First-principles data

formula, symmetry, system, theory, remark, result, measured
AlBP2, C2/m, "(100) surface, 17.6 Å slab", PBEsol, -, density of states within about 0.2 eV of the Fermi energy 0.156 states/eV per atom, -
SrPtSb, P-6m2, "Sn substituting for Sb, under +0.75% of biaxial strain in the (0001) plane (on the ordered crystal's own axes), 12.5% Sn", PBEsol, -, cell parameter a 4.545 Å; lattice constant c 4.423 Å; average distance from the impurity site to the 3 nearest atoms 2.621 Å; relative change in volume per atom 0.637 %, -
Bi2InSbS2Te4, -, "Bi_S (q = 0) (next to 3 Bi, 2 In and 1 Sb) in a sheet, 20-atom simulation cell", revPBE+D3(BJ), doubtful, electron work function 4.85 eV, -
RuNiSi4, P4/mmm, "(101) surface, 9.5 Å slab", PBEsol, -, electron work function 5.05 eV, -
WMoO6, Pm, -, rVV10, -, bulk modulus K 65 GPa, -
PbCdSnTe3, P3m1, -, PBEsol, -, C33 65.85 GPa; C44 24.39 GPa; polycrystalline Poisson's ratio ν (Hill average) 0.322; longitudinal acoustic velocity (polycrystalline average) 3.180 km/s; S-wave velocity of the polycrystalline material 1.629 km/s; Debye temperature ΘD from the average sound velocity 174.4 K, -
CoAuSi2, Pmn21, -, PET-OMat-S (machine-learned potential), -, arithmetic mean of the Voigt and Reuss shear moduli 28.65 GPa; VRH-averaged elastic modulus E 80.63 GPa, -
chalcopyrite zinc silicon diarsenide, I-42d, -, r2SCAN, -, cell parameter a 5.611 Å; lattice constant c 10.91 Å, "a = 5.61, c = 10.88 Å"
rock salt indium(III) nitride, -, "(001) surface, 4.7 Å slab", PBEsol, -, electron work function 4.30 eV, -
SnSSe, P-3m1, "two-dimensional structure, 1 ML", GLLB-SC, -, computed Eg (direct) 2.211 eV, -
MnFeGe2, P21, "(001) surface, 14.1 Å slab", PBE, -, net magnetic moment μ 0.99 μB/atom, -
Hg3SI, Pm-3m, -, PBE, -, bulk modulus K 27 GPa, -